1. Na2Hg2CaBi2 [R-3m], +2% biaxial strain in the (0001) plane: HSE06 volume per atom 31.1 Å3/atom
2. VRu2TiN4 [P3m1]: PET-OMat-S (machine-learned potential) volume per atom 9.8 Å3/atom
3. C5H5ClISb [P21/m]: HSE06+D3(BJ) (remark: doubtful: it includes the strain energy of another functional's geometry) ΔHf 0.13 eV per atom
4. β-indium monoselenide: evGW0@PBEsol calculated smallest valence-to-conduction band gap at the same k-point 1.274 eV [experiment: band gap 1.34 eV (single crystal, 17 K, optical absorption edge)]
5. NbTiW4CN5 [Pm]: HSE06 DOS near EF (about ±0.4 eV) 0.250 states/eV per atom
6. AlB2-type zirconium diboride: LDA DOS near EF (about ±0.2 eV) 0.106 states/eV per atom
7. MnCo2Ga3 [P4/mmm], on the lattice of MnCo2Al3: MS-B86bl DOS near EF (about ±0.2 eV) 0.422 states/eV per atom, spin polarisation in the vicinity of the Fermi level 14.78 %, largest atomic spin magnetic moment 2.311 Bohr magnetons
8. CaBiSe2Br [C2/m]: GLLB-SC calculated band gap 2.85 eV
9. C14H10Br2 [P21/c], at 1.5 GPa: HSE06+D3 lattice parameter a 5.429 angstrom, lattice parameter b 16.25 angstrom, unit-cell edge length c 6.947 angstrom, ρ_calc 2.083 g/cc, mean nearest-neighbour distance 1.187 angstrom, minimum distance from Br to its nearest neighbors 1.898 angstrom
10. Re5Fe [Cmmm]: PBEsol volume per atom 13.9 Å3/atom
11. LuCoGe3 [I4mm]: optB86b-vdW+U+SOC DOS near EF (about ±0.2 eV) 0.290 states/eV per atom
12. tetragonal scheelite BiVO4 [I41/a]: r2SCAN lattice parameter a 5.130 angstrom, unit-cell edge length c 11.62 angstrom, ρ_calc 7.036 g/cc, mean nearest-neighbour distance 1.846 angstrom [experiment: a = 5.147, c = 11.722 Å (tetragonal scheelite type); BiVO4 (pucherite, Pbcn): density 6.63 g/cm³ (calculated from unit cell, X-ray)]